DFT results

At the SOGGA level, Zn<sub>3</sub>PrBi<sub>2</sub> [P-3m1] (+3.6% biaxial strain in the (0001) plane) shows a DOS within ~0.2 eV of E<sub>F</sub> of 1.576 states/eV per atom, a spin polarisation of the electronic states near the Fermi level of 78.88 % and a maximum local spin moment of 2.113 μB.
At the MACE-MPA-0 (machine-learned potential) level, Fe<sub>4</sub>CoBi<sub>4</sub> [I4/m] (remark: without LO-TO splitting) shows a top zone-centre optical mode of 232 1/cm.
At the r2SCAN level, YZr2Au3 [P4/mmm] shows a computed VBM–CBM gap of 0.0 eV.
According to PET-OMat-S+D3(BJ) (machine-learned potential), sulfuric anhydride (SO<sub>3</sub>) [P2<sub>1</sub>/c] has a volume per atom of 14 Å^3/atom. Experiment gives SO3 (P21/c) a volume of 13.78 Å³/atom (diffraction).
According to rev-vdW-DF2, selenium(IV) oxide (SeO<sub>2</sub>) [Pmc2<sub>1</sub>] (remark: doubtful: it relaxed to a cell whose proportions differ from the given one's by over 8%) has a median photon energy hν for optical transitions of 6.246 eV.
According to PET-OMat-S (machine-learned potential), Ru<sub>4</sub>FeGa<sub>5</sub> [P4/mmm] has a G<sub>VRH</sub> of 65.62 GPa, a Hill Young's modulus E<sub>H</sub> of 173.6 GPa, a C<sub>11</sub> of 222.0 GPa, a C<sub>12</sub> of 112.5 GPa, a C<sub>13</sub> of 140.2 GPa and a C<sub>33</sub> of 248.7 GPa.
At the r2SCAN level, Pb<sub>5</sub>STe<sub>4</sub> [R-3m] (+2.25% biaxial strain in the (11-20) plane, other dimensions held) shows a mean distance to the closest neighbouring atom of 3.221 Å, a minimum distance from S to its nearest neighbors of 3.070 Å and a distance from sulfur to the furthest atom in its first coordination sphere of 3.155 Å.
According to PBEsol, HgCd<sub>2</sub>SSe<sub>2</sub> [Imm2] has an E<sub>form</sub> of -0.5 eV per atom.
At the LDA level, MgSc<sub>2</sub>Sn<sub>2</sub> [P4/mbm] (on the lattice of MgSc2Ge2) shows a computed VBM–CBM gap of 0.0 eV.
According to HSE06, ThCr2Si2-type BaPd<sub>2</sub>As<sub>2</sub> (at 1.5 GPa) has a DOS within ~0.2 eV of E<sub>F</sub> of 0.351 states/eV per atom.
According to LDA, Si<sub>2</sub>CGe [Cm] (+1.5% biaxial strain in the (001) plane, other dimensions held) has a DOS within ~0.4 eV of E<sub>F</sub> of 0.097 states/eV per atom.
According to mBEEF, KAlSiO<sub>4</sub> [I-4] (-1.5% biaxial strain in the (001) plane, other dimensions held) has an effective mass of electrons of 0.53 m_0.
At the r2SCAN level, VHg [P2<sub>1</sub>/m] shows a computed VBM–CBM gap of 0.0 eV.
At the HSE06 level, TlInAl<sub>2</sub>Po<sub>4</sub> [P4/nbm] shows an E − E(I422 ordering) of 0.222 meV atom⁻¹.
According to r2SCAN, Co2P2O7 [C2/m] has a volume per atom of 11 Å^3/atom. Experiment gives it a volume of 11.36 Å³/atom (298 K, diffraction).
According to LDA, CdH2F4 [Fddd] has an effective mass of electrons of 0.48 m_0.